DFT results

## InAlPAs [Pmm2]
GW (G0W0 from PBE) results
theoretical smallest direct gap: 1.569 eV

## PbF2 [Fm-3m], +4.5% shear strain between [110] and [001]
PBEsol results
mean electronic relative permittivity: 3.342
long-wavelength refractive index (mean over directions): 1.828
expt.: unstrained PbF2 (CaF2 type, Fm-3m): refractive index = 1.767 (at 589 nm); unstrained PbF2 (fluorite, Fm-3m): electronic permittivity = 2.9 (approximate value)

## Cs₄HfGeCl₁₂ [R3̄m]
LDA results
mean electron effective mass: 1.01 electron masses

## polar orthorhombic ZrO₂
r2SCAN results
volume: 11.4 Å³ per atom
expt.: volume = 11.28 Å³/atom (diffraction)

## Hf₃Mn₈Al [R3m]
PBE results
formation energy: -0.22 eV per atom

## B19 MoIr [Pmma], +2% uniaxial strain along [010]
r2SCAN results
lattice constant a: 4.416 Å
lattice constant b: 2.817 Å
lattice constant c: 4.810 Å
density: 16.00 g/cm³
mean distance to the nearest neighbour: 2.720 Å
shortest distance from Mo to its first shell of neighbours: 2.720 Å
expt.: MoIr (Pmma): a = 4.429, b = 2.752, c = 4.804 Å (diffraction, on the paper's own axes)

## Na₂Li₃F₅ [I4/mmm], biaxial ε∥ = +3%, (001) plane
PBE results
mean electron effective mass: 0.75 electron masses

## TiGe [Fm-3m]
PBE results
bulk modulus: 110 GPa

## PbGeMo₂Te₆ [R3], biaxial ε∥ = +3%, (0001) plane
rev-vdW-DF2 results
lattice constant a: 7.462 Å
lattice constant c: 18.90 Å
density: 6.765 g/cm³
mean distance to the nearest neighbour: 2.786 Å
shortest distance from Pb to its first shell of neighbours: 3.075 Å
longest distance from Pb to its first shell of neighbours: 3.589 Å

## Ni₃Sn₄ [C2/m], biaxial ε∥ = -1%, (100) plane
PET-OMat-S (machine-learned potential) results
volume: 18.0 Å³ per atom
expt.: unstrained Ni3Sn4 (C2/m): volume = 17.86 Å³/atom (diffraction)

## Sn₅SiGe₆ [P3m1], +3% biaxial (112̄0) strain at constant perpendicular cell length
PBEsol results
mean distance to the nearest neighbour: 2.604 Å
shortest distance from Si to its first shell of neighbours: 2.572 Å
longest distance from Si to its first shell of neighbours: 2.652 Å

## Ag [Fm-3m], at 5 GPa
PBE results
density of states within about 0.2 eV of the Fermi level: 0.265 states/eV per atom
mean Fermi velocity: 14.16 10⁵ m/s
Drude plasma energy (mean over directions): 9.179 eV
resistivity times mean free path, ρλ (mean over directions): 8.416 10⁻¹⁶ Ω m²
expt.: Ag (Fm-3m) at ambient pressure: plasma energy = 9 eV (approximate, Drude plasma energy)